Simulation summary

Calculations on orthorhombic Ta₂NaKO₆ (Amm2, orthorhombic) (under an applied pressure of 10 GPa) with DFT-PBEsol yield a cell length a of 7.821 angstrom, a b-axis length of 5.532 angstrom, a c lattice constant of 5.532 angstrom, a ρ of 7.215 g/cc, an average nearest-neighbor distance of 2.111 angstrom and a shortest O–neighbor distance in the first coordination shell of 1.939 angstrom.
With DFT (LDA), we obtain for AgCoRhF6 (P312) a largest local spin magnetic moment μ_spin of 2.593 Bohr magnetons.
Calculations on FePt5 (C2/m) (+2% biaxial strain in the (100) plane) with DFT-PBEsol yield a volume of 14.8 Å^3/atom.
Calculations on cubic AuCo₄Ta (F4̄3m, cubic) with PBEsol+SOC yield an electronic density of states near the Fermi level (within about 0.2 eV) of 1.474 states/eV per atom, a largest local spin magnetic moment μ_spin of 0.783 Bohr magnetons and a largest absolute orbital contribution to an atom's magnetic moment of 0.055 Bohr magnetons.
With r²SCAN-L, we obtain for orthorhombic PtCoRhTa (Pmmm, orthorhombic) a net magnetic moment μ of 0.21 μB/atom.
With DFT (r2SCAN), we obtain for paramelaconite (Cu₄O₃) (biaxially strained by -1.6% in the (110) plane) a volume of 11.8 Å^3/atom. In experiments on unstrained Cu4O3 (I41/amd), the volume is 12.09 Å³/atom (diffraction).
Calculations on cubic PuSi₃ (Pm3̄m, cubic) with DFT (r2SCAN) (remark: not the ground state) yield a volume of 16.4 Å^3/atom.
With hybrid DFT (HSE06), we obtain for Ta4RhNi (I422) a min. optical phonon freq. at Γ (imag. as negative) of 72.05 cm-1.
With PET-MAD-S 1.6 (machine-learned potential), we obtain for Zr2Pt6B (Fm-3m) (remark: doubtful: the cell is unstable against strain in DFT) a stiffness matrix element C11 of 267.0 GPa, a stiffness matrix element C12 of 166.7 GPa and a stiffness matrix element C44 of -72.56 GPa.
Calculations on Ta2TiO6 (C2/m) (C2/m order with 33% unlike pairs) with hybrid DFT (HSE06) yield a largest local spin magnetic moment μ_spin of 0.826 Bohr magnetons.
Calculations on rhombohedral VFeSc₂O₆ (R3, rhombohedral) (-2.4% biaxial strain in (0001), no Poisson relaxation) with hybrid DFT (HSE06) yield a largest local spin magnetic moment μ_spin of 4.111 Bohr magnetons, a strain energy per atom of 21.35 meV atom⁻¹ and an average of the two in-plane principal stresses (tension taken as positive) of -13.80 GPa.
With DFT (r2SCAN), we obtain for trigonal AlNi₄Hf₂Mg (P3̄m1, trigonal) (biaxially strained by -0.5% in the (101̄0) plane) an electronic density of states near the Fermi level (within about 0.2 eV) of 0.601 states/eV per atom, a strain energy per atom of 0.585 meV atom⁻¹ and an average of the two in-plane principal stresses (tension taken as positive) of -1.181 GPa.